Sr2Pb4TeSe5 (C2/m) by PBEsol => effective mass of electrons 0.18 mₑ
Ti$_9$Ge$_2$Te$_{16}$ (Cm), short dopant–dopant distance by r2SCAN (remark: doubtful: it includes the strain energy of another functional's geometry) => binding energy E$_b$ of the defect pair (negative for attraction) 0.039 eV
AlAg$_2$BO$_4$ (I$\bar{4}$), (100)-oriented surface, 12.0 Å slab by HSE06 => γ$_{surf}$ 1.33 J/m^2
Sr$_4$Sb$_2$N, (100)-oriented film, thickness: approx. 10 Å, indexing: ordered cell by PBEsol => electron work function 3.54 eV
chalcopyrite MgSiP2 (I-42d) by PBEsol+D3(BJ) => volume per atom 20.4 Å^3/atom; vs measured: volume 20.65 Å³/atom (diffraction)
Al$_3$PtIrMo$_3$ (P3) by r2SCAN => lattice constant a 6.963 Å, c lattice constant 8.628 Å, crystal density 10.40 g/cm³, avg. NN distance r$_{NN}$ 2.513 Å, average bond length from Mo to its 12 closest atoms 2.825 Å
RhSbS$_3$ (P2$_1$/m) by rVV10 (remark: without LO-TO splitting) => top zone-centre optical mode 318 1/cm
AlGaBP$_3$ (P3m1), neutral vacancy on the P sublattice (site 1 of 6), 48-atom supercell, elemental reference states by PBEsol => defect formation energy 3.07 eV
ordered PbS$_{0.5}$Te$_{0.5}$ (R$\bar{3}$m), neutral Pb antisite on the S site, 32-atom supercell, elemental reference states by MACE-MPA-0 (machine-learned potential) => defect formation energy 2.21 eV
K$_3$N (potassium nitride) (P6$_3$/mcm), N-site S, sublattice concentration 1/6 by r2SCAN => ΔE$_{sub}$ -4.93 eV
CaSr$_3$Ba$_2$ (Amm2) by r2SCAN => volume per atom 57.3 Å^3/atom
ordered Mg$_{0.2}$Cd$_{0.4}$Zn$_{0.4}$Se (R3m), neutral vacancy on the Cd sublattice (site 1 of 2), 40-atom supercell, elemental reference states by PET-OMAD-S (machine-learned potential) => defect formation energy 2.74 eV
NdRu4Sb12 (Im-3) by HSE06 => DOS within ~0.4 eV of E$_F$ 0.388 states/eV per atom, near-E$_F$ spin polarization 4.38 %, largest local spin magnetic moment μ$_{spin}$ 3.159 μ_B
In$_4$AuAg (I422) by r2SCAN => formation energy referenced to the I4/mcm phases of AgIn$_2$ and AuIn$_2$ -7.140 meV atom⁻¹
Bi$_2$S$_2$Te (R$\bar{3}$m) by rVV10 => lowest q = 0 optical phonon frequency ν$_{opt}$ (minus sign if imaginary) 42.67 1/cm
ordered InP$_{0.5}$As$_{0.25}$Sb$_{0.25}$ (I$\bar{4}$), As-site Ge, sublattice concentration 1/5 by HSE06 (remark: doubtful: it includes the strain energy of another functional's geometry) => ΔE$_{sub}$ 1.62 eV
TiLi$_2$K$_2$S$_4$ (P1) by LDA (remark: doubtful) => harmonic mean of the directional hole effective masses 2.332 mₑ
Pt$_2$Sc$_3$, (10$\bar{1}$0)-oriented film, ~12 Å thick, outermost Pt replaced by Pd by PBEsol => DOS within ~0.2 eV of E$_F$ 0.845 states/eV per atom
Al$_2$EuGe$_2$ (P$\bar{3}$m1), (11$\bar{2}$0)-oriented surface, 4.2 Å slab by HSE06 (remark: doubtful) => computed energy gap 0.67 eV
Zn$_2$Zr$_3$La$_2$ (R3m), (11$\bar{2}$0)-oriented surface, 5.1 Å slab by PBEsol => γ$_{surf}$ 1.18 J/m^2
Nb$_3$Ti$_5$C$_2$N$_6$ (Pm), neutral vacancy on the C sublattice (next to 4 Nb and 2 Ti), 32-site supercell by TASK => DOS within ~0.4 eV of E$_F$ 0.383 states/eV per atom
Ni$_6$Ru$_8$IrCu (C2/m) by r2SCAN => formation energy 0.18 eV/atom
HfPtGe (Pnma), (001) surface, 11.5 Å film by LDA => electron work function 4.44 eV
V$_3$C$_2$ (Cmcm) by vdW-DF3-opt1 => DOS within ~0.4 eV of E$_F$ 0.509 states/eV per atom